DFT results

MS2 run on orthorhombic Ba3Al2Sn2 (No. 71), +2.4% equibiaxial strain in (001) finished: density of electronic states g(E) within roughly 0.2 eV on either side of the Fermi level = 0.337 states/eV per atom
HSEsol run on CuAlTe2, sheet, +1.5% uniaxial strain in its plane, at right angles to a shortest lattice vector finished: EA = 3.27 eV
PBE run on rhombohedral ordered Hg0.5Zn0.5S (No. 160) finished: stiffness matrix element C33 = 108.8 GPa, stiffness matrix element C44 = 19.79 GPa, Poisson's ratio from the Hill-averaged bulk and shear moduli = 0.335, polycrystalline longitudinal sound velocity = 3.851 km/s, isotropic aggregate VS = 1.917 km/s, Debye temperature from elastic constants = 223.4 K
SCAN run on hexagonal ZrN (No. 194), (11-20) plane strained biaxially by -1.5%, remaining dimensions unchanged finished: density of electronic states g(E) within roughly 0.2 eV on either side of the Fermi level = 0.246 states/eV per atom, E(ε) − E(0) = 11.44 meV per atom, average in-plane stress (tensile positive) = -10.38 GPa
LDA run on orthorhombic NbTi3C2Si2 (No. 25) finished: density of electronic states g(E) within roughly 0.2 eV on either side of the Fermi level = 0.661 states/eV per atom
GFN1-xTB (tight binding) run on rhombohedral ordered InP0.8Sb0.2 (No. 160), +2% equibiaxial strain in (11-20) finished: E(ε) − E(0) = 6.425 meV per atom, average in-plane stress (tensile positive) = 1.954 GPa
MACE-MPA-0 (machine-learned potential) run on rutile NbO2 finished: arithmetic mean of the Voigt and Reuss shear moduli = 72.56 GPa, VRH Young's modulus = 197.0 GPa, stiffness matrix element C11 = 298.5 GPa, stiffness matrix element C12 = 209.3 GPa, stiffness matrix element C13 = 190.9 GPa, stiffness matrix element C33 = 292.6 GPa [measured: NbO2 (tetragonal, I41/a): shear modulus 97.19 GPa (296 K, Hill average from single-crystal constants, ultrasonic pulse)]
PET-OMAD-S+D3(BJ) (machine-learned potential) run on trigonal HgMg2SeTe2 (No. 156) finished: V/N = 30.1 Å3/atom
MS2 run on ordered SnSe0.5Te0.5, sheet finished: computed direct band gap = 0.459 eV
r2SCAN run on fluorite-type PtGa2, fixed PtAl2 cell finished: density of electronic states g(E) within roughly 0.2 eV on either side of the Fermi level = 0.349 states/eV per atom, ⟨vF⟩ = 11.47 10⁵ m/s, arithmetic mean of the Voigt and Reuss shear moduli = 22.35 GPa, VRH Young's modulus = 63.78 GPa, stiffness matrix element C11 = 164.9 GPa, stiffness matrix element C12 = 135.1 GPa
rSCAN run on B1 CsCl finished: V/N = 42.8 Å3/atom [measured: volume 43.24 Å³/atom (diffraction)]
PET-MAD-S 1.6 (machine-learned potential) run on monoclinic LiNbO3 (No. 14), +3% [010] uniaxial strain finished: V/N = 12.0 Å3/atom [measured: unstrained LiNbO3 (R3c): volume 10.62 Å³/atom (300 K, diffraction)]
PBEsol run on Cd3SeTe2 (Cm), -0.5% uniaxial strain along [001] finished: V/N = 32.1 Å3/atom
PBE run on orthorhombic RhCu3 (No. 65) finished: density of electronic states g(E) within roughly 0.2 eV on either side of the Fermi level = 0.713 states/eV per atom, ⟨vF⟩ = 3.869 10⁵ m/s
PBEsol run on tetragonal TiMoPt3Co3 (No. 115) finished: V/N = 13.1 Å3/atom
LDA run on Si3H, sheet finished: softest optical mode frequency at q = 0 (negative if unstable) = 67.86 1/cm
HSE06 run on InSb3Te6, sheet (remark: doubtful) finished: EA = 4.68 eV
revPBE run on orthorhombic tridymite (SiO2) (C2221), +3% uniaxial strain along [010] (remark: doubtful) finished: direction-averaged hole mass mh (harmonic mean) = 3.211 mₑ
PBE run on orthorhombic ScVSi2 (No. 31), +2% equibiaxial strain in (001) finished: cell parameter a = 3.693 Å, unit cell dimension b = 6.889 Å, lattice parameter c = 4.996 Å, density ρ = 3.973 g/cm^3, avg. NN distance rNN = 2.509 Å, shortest Si–X distance (X in the first shell) = 2.423 Å
PBEsol run on orthorhombic LiH2OCl (No. 63), fixed LiH2OBr cell finished: conduction-band effective mass = 0.47 mₑ
PBEsol run on trigonal Ga2NP (No. 156), fixed Al2NP cell finished: softest optical mode frequency at q = 0 (negative if unstable) = 85.05 1/cm
HSE06 run on NaCl-type RbCl finished: computed band gap Eg = 6.06 eV [measured: band gap 8.35 eV (NaCl structure)]
PET-OMAD-S (machine-learned potential) run on Na4AsBr (I4/mmm) (remark: without LO-TO splitting) finished: ω_max(Γ) = 201 1/cm
PBEsol run on CaAl2ZrO6 (R32), at 4.5 GPa finished: V/N = 9.6 Å3/atom
PBE run on orthorhombic ordered Hf0.25Ti0.75O2 (No. 65), +0.75% equibiaxial strain in (010) finished: V/N = 11.3 Å3/atom
MACE-MPA-0 (machine-learned potential) run on wurtzite MgO (P63mc) finished: stiffness matrix element C44 = 55.73 GPa, Poisson's ratio from the Hill-averaged bulk and shear moduli = 0.318, polycrystalline longitudinal sound velocity = 8.222 km/s, isotropic aggregate VS = 4.249 km/s, Debye temperature from elastic constants = 616.7 K [measured: MgO (Fm-3m): Poisson's ratio 0.18 (295 K, Voigt-Reuss-Hill average of measured elastic constants), transverse speed of sound 5.9974 km/s, Debye temperature 946 K (calorimetric, low-temperature limit); MgO (rock salt, Fm-3m): longitudinal speed of sound 9.7 km/s (polycrystal)]
PBEsol run on Pb3SrNb2O9 (P-3m1) (remark: doubtful) finished: direction-averaged hole mass mh (harmonic mean) = 0.611 mₑ
PBE+U run on Sr5V3Ni2O15 (P-3m1) finished: V/N = 12.3 Å3/atom
PET-OMat-S (machine-learned potential) run on monoclinic ordered PtNiSi0.5Ge1.5 (No. 6) finished: V/N = 14.8 Å3/atom
PBEsol run on ZnAl2S4, sheet finished: mean in-plane stiffness (2D Young's modulus) = 116.5 N/m
HSE06@PBE run on monoclinic In2GaAl3N6 (No. 8), -0.75% equibiaxial strain in (001) finished: computed direct band gap = 2.572 eV
PET-OMat-S (machine-learned potential) run on ε-TaN (No. 189), -1.5% equibiaxial strain in (10-10) finished: V/N = 11.3 Å3/atom [measured: unstrained TaN (P-62m): volume 11.34 Å³/atom (diffraction)]